Calculated properties

When hexagonal Ca2IrO4 in No. 189 is calculated with r²SCAN, the atomic volume is 12.0 Å³ per atom. As measured, it has a volume of 11.70 Å³/atom (diffraction). When monoclinic Ag2CdSiSe2S2 in No. 7 is calculated with r²SCAN, the atomic volume is 24.0 Å³ per atom. When orthorhombic NdNiSi3 in No. 65 is calculated with r²SCAN, the atomic volume is 17.1 Å³ per atom. We ran r²SCAN+rVV10 on TlBiSe2 in R-3m and found that its atomic volume is 29.5 Å³ per atom.